Crystal  Space group  System  Theory  Result  experimental value
PrMn2Si2  I4/mmm  -  DFT-PBE  ρ 6.08 g/cm3; E_hull (compound itself excluded from the hull) -36 meV per atom; DOS at the Fermi level 0.56 per eV per atom  density 5.94 g/cm³ (ThCr2Si2 type, powder, 293 K, from lattice constants, neutron diffraction)
ScMgIn  P3m1, no. 156  compare: mixture  DFT-PBEsol  V_PBEsol 21.58 Å³ per atom; PBEsol formation energy -0.317 eV per atom  -
Sm4Tl3Si2  Cmmm  -  the Hubbard-I limit (on PBEsol, with multiplets scaled to measurement)  energy of the unoccupied 4f level above the Fermi level 0.80 eV; lanthanide valence in the Hubbard-I approximation 3  -
SrSe7O15  Pc, no. 7  -  r2SCAN+rVV10  computed smallest direct gap 3.76 eV  -
HfZrO2S2  R-3m, no. 166  -  r2SCAN+rVV10  volume 16.6 Å³ per atom  -
NiCuAl2  Fm-3m, no. 225  -  DFT-r2SCAN  ρ 5.97 g/cm3; E_hull (compound itself excluded from the hull) 22 meV per atom; cohesive energy 4.40 eV per atom; DOS at the Fermi level 0.22 per eV per atom  -
NaSi2O4(OH)  P1  -  DFT-r2SCAN  volume 13.1 Å³ per atom  -
Sc2PtIn8  P4/mmm, no. 123  -  DFT-r2SCAN  volume 22.4 Å³ per atom  -
LaFeIrSi2  I-4m2  -  DFT-r2SCAN  largest local moment 1.76 Bohr magnetons; saturation magnetic polarisation Js 0.00 T; magnitude of the spin polarization at the Fermi level 0.0 %; energy by which FM order is favored over the best competing order -38 meV per magnetic atom  -
Ba3Fe8Ge2As6  Amm2, no. 38  -  DFT-r2SCAN  volume 22.5 Å³ per atom  -
SiPN3  Cc  -  DFT-HSE06  volume 11.2 Å³ per atom  -
Zr3Al3C5  R3m, no. 160  -  DFT-r2SCAN  E_f -0.56 eV per atom  -
MnVF4  Cmmm, no. 65  -  r2SCAN+U  volume 12.9 Å³ per atom  -
CsLi2CuS2  I4/mmm, no. 139  -  r2SCAN+rVV10  E_f -1.15 eV per atom  -
Ra2LaSbO6  Fm-3m, no. 225  -  DFT-r2SCAN  E_f -2.81 eV per atom  -
Na2PdAs2  P21/c, no. 14  -  r2SCAN+rVV10  ρ 5.07 g/cm3; cohesive energy 3.12 eV per atom  -
Li2Mn5F12  C2/m, no. 12  -  DFT-PBE  largest local moment 4.19 Bohr magnetons; saturation magnetic polarisation Js 0.69 T; energy by which FM order is favored over the best competing order -30 meV per magnetic atom  -
Ti6BiSb  Pmna, no. 53  -  DFT-PBE  ρ 7.02 g/cm3; E_hull (compound itself excluded from the hull) 11 meV per atom; cohesive energy 4.87 eV per atom; DOS at the Fermi level 1.76 per eV per atom  -
Ra3Ba5Pb4  Pm, no. 6  -  r2SCAN+rVV10  volume 45.6 Å³ per atom  -
KMnO2  Pmn21, no. 31  -  r2SCAN+U+rVV10  largest local moment 3.30 Bohr magnetons; saturation magnetic polarisation Js 0.00 T; energy by which FM order is favored over the best competing order -46.9 meV per magnetic atom  -
Ag5Re3O12  P-4, no. 81  non-spin-polarized  DFT-r2SCAN  ρ 6.03 g/cm3; cohesive energy 4.74 eV per atom  -
CsSrLuCl6  P-31c, no. 163  -  DFT-PBE  volume 38.8 Å³ per atom  -
KNaMg2F6  Fm-3m, no. 225  -  DFT-r2SCAN  E_f -3.52 eV per atom  -
TeOBr2Cl2  P1, no. 1  -  DFT-r2SCAN  ion-clamped dielectric constant (r²SCAN) 4.16  -